DFT results

Calculations on Na3Co3MnO8 in No. 166 with PBE+U yield a largest atomic spin magnetic moment of 3.130 Bohr magnetons.
Calculations on Ni3FeGaGe3 in Pmc21 with GGA-PBE yield a largest atomic spin magnetic moment of 1.200 Bohr magnetons.
Calculations on LiNd2AgP4 in No. 115 (with the lattice vectors of LiNd2AgAs4) with GGA-PBE yield a largest atomic spin magnetic moment of 2.915 Bohr magnetons.
Calculations on Cr5Ga2B3 in No. 166 with GGA-PBE yield a largest atomic spin magnetic moment of 0.320 Bohr magnetons.
With GGA-PBE, we obtain for Fe4CoGeC2 in No. 140 a largest atomic spin magnetic moment of 1.200 Bohr magnetons.
Calculations on Cu3Cr2MnO6 in No. 12 with r²SCAN yield a largest atomic spin magnetic moment of 3.890 Bohr magnetons.
With r²SCAN, we obtain for Ca5Cr2BiO10 in No. 139 a largest atomic spin magnetic moment of 2.280 Bohr magnetons.
Calculations on BaFe2HfO6 in R3 with r²SCAN yield a largest atomic spin magnetic moment of 3.981 Bohr magnetons.
With GGA-PBE, we obtain for V3Pd20B6 in No. 225 a largest atomic spin magnetic moment of 1.940 Bohr magnetons.
Calculations on NbV2Ge2 in P4/mbm with GGA-PBE yield a largest atomic spin magnetic moment of 0.000 Bohr magnetons.
Calculations on ordered W0.5Mo0.5Zn6 in No. 166 with GGA-PBE yield a largest atomic spin magnetic moment of 0.131 Bohr magnetons.
With GGA-PBEsol, we obtain for Ni20B6Sn3 in No. 225 (+1.5% uniaxial deformation along [111]) a largest atomic spin magnetic moment of 0.043 Bohr magnetons, an E_strained − E_unstrained of 1.649 meV/atom and a σ_uniaxial (tensile > 0) of 3.423 GPa.
Calculations on Pb3Fe2Si4O14 in No. 150 with r²SCAN yield a largest atomic spin magnetic moment of 3.980 Bohr magnetons.
Calculations on O3-NaCrO2 in No. 166 (-3% uniaxial deformation along [1-100]) with PBE+U (remark: not the ground state) yield a largest atomic spin magnetic moment of 2.676 Bohr magnetons.
With HSE, we obtain for SrMn2As2 in No. 164 (FM) a largest atomic spin magnetic moment of 4.123 Bohr magnetons. When SrMn2As2 (trigonal CaAl2Si2-type, P-3m1) is measured, the ordered moment is 3.6 μB (for Mn, neutron diffraction).
With GGA-PBEsol, we obtain for Cs3CoBr5 in No. 140 (ferromagnetic (101) planes stacked antiferromagnetically) a largest atomic spin magnetic moment of 2.407 Bohr magnetons and an energy relative to the ferromagnetically initialized state of -0.66 meV per Co atom.
Calculations on AgFeO2 in No. 63 (+1% uniaxial deformation along [100]) with HSE03 yield a largest atomic spin magnetic moment of 4.048 Bohr magnetons.
With PBE+U, we obtain for CaV2As2O10 in No. 43 a largest atomic spin magnetic moment of 1.090 Bohr magnetons.
Calculations on Pb4CrBi3O13 in No. 160 with r²SCAN yield a largest atomic spin magnetic moment of 2.780 Bohr magnetons.
Calculations on NiHfF6 in Fm-3m with r²SCAN yield a largest atomic spin magnetic moment of 1.804 Bohr magnetons.
With PBE+U, we obtain for Cs3K3FeO4 in No. 186 a largest atomic spin magnetic moment of 4.140 Bohr magnetons.
With GGA-PBE, we obtain for a sheet of MnI2 (uniaxial Δa/a_0 = +2%, with a the shortest lattice vector) a largest atomic spin magnetic moment of 4.211 Bohr magnetons.
Calculations on Li3CaMnN3 in No. 148 with GGA-PBE yield a largest atomic spin magnetic moment of 1.575 Bohr magnetons.
With r²SCAN, we obtain for antifluorite K2ReBr6 in No. 225 (+1.2% (001) biaxial strain) (remark: not the ground state) a largest atomic spin magnetic moment of 2.518 Bohr magnetons, an E_strained − E_unstrained of 0.519 meV/atom and a half-trace of the in-plane stress tensor (compression negative) of 0.237 GPa.
With mBJ, we obtain for MnPS3 in C2/m (-4.5% uniaxial strain along [100]) a largest atomic spin magnetic moment of 4.331 Bohr magnetons. In the lab, unstrained MnPS3 (C2/m) shows an ordered moment of 4.43 μB (for Mn, by neutron diffraction).
With r²SCAN, we obtain for Na2Zr2MnF14 in No. 12 a largest atomic spin magnetic moment of 3.270 Bohr magnetons.
With r²SCAN, we obtain for Ba3Fe2Ge4O14 in No. 5 a largest atomic spin magnetic moment of 4.080 Bohr magnetons.
With r²SCAN, we obtain for BaNiAlF7 in No. 15 a largest atomic spin magnetic moment of 1.770 Bohr magnetons.
With PBE+U, we obtain for V7SbO12 in No. 12 a largest atomic spin magnetic moment of 1.970 Bohr magnetons.
With GGA-PBE, we obtain for Fe3Rh20B6 in No. 225 a largest atomic spin magnetic moment of 3.310 Bohr magnetons.
Calculations on AgCrSe2 in No. 160 (-0.5% (0001) biaxial strain) with PBE0 yield a largest atomic spin magnetic moment of 3.009 Bohr magnetons. When unstrained AgCrSe2 (layered R3m, ordered Ag) is measured, the ordered moment is 2.58 μB (for Cr, 1.5 K, neutron powder diffraction).
With GGA-PBEsol, we obtain for LiVF3 in No. 148 (+1% (0001) biaxial strain) a largest atomic spin magnetic moment of 2.337 Bohr magnetons, an E_strained − E_unstrained of 0.120 meV/atom and a half-trace of the in-plane stress tensor (compression negative) of 0.771 GPa.